{"compound": "Ti2HfSe", "space_group": "Cmcm, no. 63", "system": "(1 1 0) surface, 9.9 Å film", "method": "HISS", "remark": "doubtful: it includes the strain energy of another functional's geometry", "specific surface energy [J m⁻²]": 2.0}
{"compound": "TiPo", "space_group": "P63/mmc", "system": "(10-10) surface, 9.7 Å film", "method": "r2SCAN+SOC", "remark": "doubtful: it includes the strain energy of another functional's geometry", "specific surface energy [J m⁻²]": 0.5}
{"compound": "Hf10In3Sb3", "space_group": "P-62m", "system": "Zn substituting for In, 1 in 6", "method": "DFT-r2SCAN", "substitution energy E_sub [eV]": 0.0}
{"compound": "Y5BSe4", "space_group": "I4/m, no. 87", "system": "neutral yttrium vacancy (next to 2 B and 4 Se), 40-atom cell, from the pure elements", "method": "DFT-HSE06", "remark": "doubtful: it includes the strain energy of another functional's geometry", "defect formation energy [eV]": 3.1}
{"compound": "Sn5SiGe4", "space_group": "Cm", "method": "optB88-vdW", "electronic DOS in a window of about ±0.4 eV centered on the Fermi energy [states/eV per atom]": 0.114}
{"compound": "Zn2HgSSe2", "space_group": "I-4m2, no. 119", "system": "(1 0 0) surface, 8.0 Å film", "method": "TASK", "valence band maximum below the vacuum level [eV]": 5.6}
{"compound": "Hg4CdSe3S2", "space_group": "P1, no. 1", "method": "DFT-r2SCAN", "average volume per atom [Å³/atom]": 28}
{"compound": "Zn3Cu2PtHf3", "space_group": "P-62m, no. 189", "system": "cadmium-for-zinc substitution, 16.7% Cd", "method": "DFT-r2SCAN", "electronic DOS in a window of about ±0.4 eV centered on the Fermi energy [states/eV per atom]": 0.624}
{"compound": "CuK2Rb3As2", "space_group": "R-3m, no. 166", "method": "HISS", "bulk modulus B0 [GPa]": 18}
{"compound": "SnTi2Ba3O9", "space_group": "Cmm2, no. 35", "system": "neutral barium-on-titanium antisite defect, 30-atom cell", "method": "DFT-HSE06", "remark": "doubtful: the result may have an error that comes from the set-up or the analysis", "mean outward relaxation of the nearest neighbours around the defect [Å]": 0.368}
{"compound": "Sb4S3SeTe2", "space_group": "R3m, no. 160", "system": "iodine-for-sulfur substitution (site 2 of 3), 8.33% I", "method": "DFT (LDA)", "calculated widest band gap in the vicinity of the Fermi level [eV]": 0.333, "calculated occupied-unoccupied gap [eV]": 0.000}
{"compound": "NaF3", "space_group": "R-3m, no. 166", "system": "(11-20) surface, 7.4 Å film", "method": "DFT-HSE06", "calculated E_gap [eV]": 4.4}
{"compound": "TiLi2TeO6", "space_group": "R3, no. 146", "system": "zirconium-for-titanium substitution, 1 in 4", "method": "LC-ωPBE", "calculated widest band gap in the vicinity of the Fermi level [eV]": 9.498, "calculated occupied-unoccupied gap [eV]": 9.498, "experimental value": "undoped TiLi2TeO6 (Pnn2): band gap = 3.67 eV"}
{"compound": "AlCr4V", "space_group": "F-43m, no. 216", "system": "neutral vanadium-on-chromium antisite defect, 24-atom cell", "method": "DFT-r2SCAN", "electronic DOS in a window of about ±0.4 eV centered on the Fermi energy [states/eV per atom]": 0.591}
{"compound": "Ga5N2P3", "space_group": "Imm2, no. 44", "method": "DFT-HSE06", "calculated minimum direct band gap [eV]": 0.909}
{"compound": "NaRbTeBr6", "space_group": "P312, no. 149", "method": "rMS-RPBEl", "effective mass of electrons [m_0]": 1.70}